Computed values

r2SCAN meta-GGA gives rhombohedral Ag6CrCl12 (space group R-3, No. 148) a formation energy of -0.77 eV/atom.
r2SCAN meta-GGA predicts that rhombohedral Ba3Fe2O6 (space group R-3, No. 148) has a formation energy of -2.41 eV/atom.
r2SCAN meta-GGA gives Cs2SnSe3 (space group C2/m) a formation energy of -1.11 eV/atom.
revTPSS gives CaPd2Ga (space group Pnma) a formation energy of -0.71 eV/atom.
r²SCAN0 gives triclinic Sr2Sc2(B2O5)(BO3)2 (space group P-1, No. 2) a formation energy of -3.23 eV/atom.
r2SCAN meta-GGA predicts that tetragonal Sc2MoGe2 (space group P4/mbm, No. 127) (nonmagnetic calculation) has a formation energy of -0.67 eV/atom.
r²SCAN+U predicts that rhombohedral gadolinium chromium borate has a formation energy of -2.75 eV/atom.
HSE06+D3 predicts that tetragonal In2SnTe (space group I-42d, No. 122) has a formation energy of -0.13 eV/atom.
r2SCAN meta-GGA predicts that tetragonal Ca2Ga7Ge (space group P-4m2, No. 115) has a formation energy of -0.37 eV/atom.
r2SCAN meta-GGA predicts that monoclinic Ni5Ir (space group C2/m, No. 12) has a formation energy of 0.01 eV/atom.
r²SCANh predicts that weberite-type La3TaO7 (space group Cmcm) has a formation energy of -3.67 eV/atom.
r2SCAN meta-GGA gives orthorhombic Sr2BiO4 (space group Pbam, No. 55) a formation energy of -2.25 eV/atom.
r²SCAN+rVV10 gives triclinic RbAg3Te2 (space group P-1, No. 2) (nonmagnetic calculation) a formation energy of -0.45 eV/atom.
r2SCAN meta-GGA gives Fe3Co4Si (space group I4/mmm) a formation energy of -0.30 eV/atom.
HSE06 hybrid DFT gives tetragonal MgGa2SnN4 (space group I-42m, No. 121) a formation energy of -0.42 eV/atom.
r2SCAN meta-GGA predicts that monoclinic Au3Hg7 (space group C2/m, No. 12) has a formation energy of 0.04 eV/atom.
r2SCAN meta-GGA predicts that trigonal DyMn2O6 (space group P-31m, No. 162) has a formation energy of -2.42 eV/atom.
r²SCAN+rVV10 predicts that ZrGeTe3 (space group Pnma) has a formation energy of -0.62 eV/atom.
HSE06 hybrid DFT predicts that orthorhombic La2HfO5 (space group Pnma, No. 62) has a formation energy of -3.61 eV/atom.
r2SCAN meta-GGA predicts that SrNi6Ge4 (space group P-6m2) has a formation energy of -0.34 eV/atom.
HSE06 hybrid DFT gives Sr6CaSn(BO3)6 (space group R-3) a formation energy of -2.82 eV/atom.
r²SCAN+U predicts that BaTi(PO4)2 (space group C2/m) has a formation energy of -3.04 eV/atom.
HSE06 hybrid DFT predicts that beta-trimagnesium diarsenide has a formation energy of -0.72 eV/atom. When Mg3As2 (phase not stated) is measured, the formation enthalpy is -88.8 kcal/mol (298 K).
r²SCAN+rVV10 predicts that BaHoAgSe3 (space group Cmcm) has a formation energy of -1.81 eV/atom.
HSE06 hybrid DFT predicts that byströmite (magnesium antimonate) has a formation energy of -1.78 eV/atom. Measurements on it find a formation enthalpy of -1743 kJ/mol, or -2.007 eV/atom (bystromite (tetragonal), powder, 298.15 K, high-temperature oxide melt solution calorimetry).
r2SCAN meta-GGA predicts that CsY(SeO3)2 (space group Pa-3) has a formation energy of -1.93 eV/atom.
r2SCAN meta-GGA predicts that orthorhombic Sr2Zn3Ge (space group Pmm2, No. 25) has a formation energy of -0.42 eV/atom.
r2SCAN meta-GGA gives SrCdGe (space group Pnma) a formation energy of -0.56 eV/atom.
r²SCAN+rVV10 gives orthorhombic Y3As2Te (space group Immm, No. 71) a formation energy of -1.78 eV/atom.
r²SCAN+rVV10 gives trigonal MgGa2Te2S2 (space group P-3m1, No. 164) a formation energy of -0.88 eV/atom.
r2SCAN meta-GGA predicts that orthorhombic RaVS3 (space group Cmc2_1, No. 36) has a formation energy of -1.64 eV/atom.
r²SCAN+rVV10 gives stannite CuZn2InS4 a formation energy of -0.80 eV/atom.